Calculated properties

PET-OMat-S (machine-learned potential) predicts that Bi1 Sb3 Sc6 Te2 in C2 has a Hill shear modulus of 31.61 GPa, a modulus of elasticity (Hill average) of 80.80 GPa, a highest zone-center phonon frequency of the computed cell of 208.3 cm⁻¹, a mixing energy relative to Sc<sub>3</sub>Sb<sub>2</sub>Te and Sc<sub>3</sub>Bi<sub>2</sub>Te in the Immm structure of 0.025 meV per atom, a Hill-averaged Poisson ratio of 0.278 and a longitudinal sound velocity v<sub>l</sub> (polycrystalline) of 4.184 km s⁻¹.

DFT-PBEsol gives Ca2 Ge1 O10 Pb1 Zr2 in P1 a total (electronic + ionic) dielectric constant of 18.0.

DFT-PBEsol predicts that Li1 O4 V1 Zn1 in Cmcm (5 GPa) has a total (electronic + ionic) dielectric constant of 11.4. In the lab, Li1 O4 V1 Zn1 (R-3) at ambient pressure shows a static permittivity of 7.6 (microwave dielectric measurement).

PET-MAD-S 1.6 (machine-learned potential) predicts that MgCdSSe in Pmc21 has a ΔE<sub>f</sub> of -1.19 eV atom⁻¹.

DFT-r2SCAN predicts that Ba1 Se4 W1 in I4<sub>1</sub>/a (remark: doubtful) has a mean clamped-ion dielectric constant of 6.104 and a polarization-averaged long-wavelength refractive index of 2.471.

DFT-PBEsol predicts that chalcopyrite zinc tin diarsenide (-2.4% strain along the [001] axis, no transverse cell relaxation) has an E<sub>strained</sub> − E<sub>unstrained</sub> of 4.115 meV per atom and a longitudinal stress in uniaxial tension (+) or compression (−) of -2.239 GPa.

DFT-r2SCAN gives Ag1 Au3 in Cmmm an atomic volume of 17.5 Å^3/atom.

DFT-HSE06 predicts that pyrite-type SnO2 in Pa-3 (+2.25% shear strain between [110] and [001]) (remark: without LO-TO splitting) has a maximum zone-center phonon frequency (no LO-TO splitting) of 672 cm⁻¹. Experiment gives unstrained SnO2 (rutile, P42/mnm) a highest zone-centre phonon of 776 cm⁻¹ (B2g Raman).

RS-DDH predicts that Cd1 Cs1 Li1 Se2 in I-4m2 has a calculated bandgap of 2.92 eV.

DFT-PBEsol predicts that La2SSe2 in Immm has a ΔE<sub>f</sub> of -1.97 eV atom⁻¹.

DFT-PBEsol predicts that Nb1 O12 Y6 in R-3 has a frequency of the lowest Γ-point optical mode (negative values denote imaginary frequencies) of 119.6 cm⁻¹.

EAM (force field) predicts that Mo4 Ta1 Ti1 W2 in P4/mmm has a frequency of the lowest Γ-point optical mode (negative values denote imaginary frequencies) of 114.6 cm⁻¹.

PET-OMat-S (machine-learned potential) gives SrHfO3 in R-3 an atomic volume of 15.1 Å^3/atom.

PET-MAD-S 1.6 (machine-learned potential) gives C3 S1 Se2 Y6 in C2/m (remark: without LO-TO splitting) a maximum zone-center phonon frequency (no LO-TO splitting) of 464 cm⁻¹.

SOGGA predicts that As1 Cs1 Na2 in Fm-3m has a hole conductivity effective mass (directional harmonic mean) of 0.187 m_0, a Hill shear modulus of 5.64 GPa, a modulus of elasticity (Hill average) of 15.58 GPa, a C<sub>11</sub> of 43.67 GPa and a C<sub>12</sub> of 10.52 GPa.

r²SCAN+rVV10 predicts that Bi3 Ga1 Zr2 in P-4m2 has an atomic volume of 24.2 Å^3/atom.

rVV10 gives cobalt(IV) oxide in R-3m a calculated bandgap of 0.00 eV.

DFT-PBEsol predicts that B1 Na1 Rh3 in P6/mmm (keeping the NaPt<sub>3</sub>B lattice) has a density of states within about 0.2 eV of the Fermi energy of 1.087 states/eV per atom.

DFT-HSE06 predicts that gallium orthoniobate in F-43m has a K<sub>0</sub> of 97 GPa.

DFT-HSE06 gives C15 TaCo<sub>2</sub> in Fd-3m (remark: doubtful) an atomic volume of 13.5 Å^3/atom. Experimentally, it has a volume of 12.59 Å³/atom (diffraction).

DFT-PBEsol predicts that chalcopyrite zinc germanium diphosphide (+1.12% shear deformation between [100] and [001]) has a frequency of the lowest Γ-point optical mode (negative values denote imaginary frequencies) of 93.11 cm⁻¹.

LAK gives C1 Ge5 Si2 in P3m1 an atomic volume of 20.3 Å^3/atom.

DFT (LDA) gives Al3 As1 In1 P3 in Pmm2 (biaxially strained by +1.5% in the (001) plane) a calculated bandgap of 1.44 eV.

r²SCAN+rVV10 gives chalcostibite copper antimony disulphide (-0.5% [001] uniaxial strain) a calculated lowest direct bandgap of 1.025 eV. Measurements on unstrained CuSbS2 (Pnma) find a smallest direct gap of 1.6 eV (300 K, optical absorption).

DFT-HSE06 gives Cd1 H5 Rb3 in I4/mcm a calculated bandgap of 4.16 eV.

PET-OMAD-S (machine-learned potential) predicts that CsCl-type caesium iodide (1 GPa) has a K<sub>0</sub> of 17 GPa. When CsI (cesium chloride, Pm-3m) at ambient pressure is measured, the bulk modulus is 12.9 GPa (single crystal, from stiffness constants).

DFT-PBEsol gives Cd1 Hg3 Te5 Zn1 in R3m a frequency of the lowest Γ-point optical mode (negative values denote imaginary frequencies) of 17.37 cm⁻¹, a mean κ<sub>lat</sub> (T = 300 K) of 1.569 W m⁻¹ K⁻¹, a lattice thermal conductivity κ<sub>⊥</sub> (normal to c) at 300 K of 1.800 W m⁻¹ K⁻¹ and an average lattice thermal conductivity of the isotopically pure crystal at 300 K of 1.580 W m⁻¹ K⁻¹.

DFT-PBEsol predicts that Ba1 Cu1 Fe1 O5 Y1 in P4mm (-1% [001] uniaxial strain) (remark: not the ground state) has an atomic volume of 12.3 Å^3/atom.

DFT-PBEsol gives CoSi2 in Cmce an electron-phonon interaction constant lambda of 0.159 and an electron mean free path (EMFP) at 300 K of 19.95 nm.

DFT-PBEsol gives Al1 Ga1 In2 O6 in P-6m2 a ΔE<sub>f</sub> of -2.10 eV atom⁻¹.

DFT (LDA) predicts that As1 Be4 K4 P3 in Imm2 (remark: doubtful) has a conduction-band effective mass of 0.41 m_0.

MS2 predicts that Ge1 Pb2 Sn2 in R-3m has a density of states within about 0.2 eV of the Fermi energy of 0.194 states/eV per atom.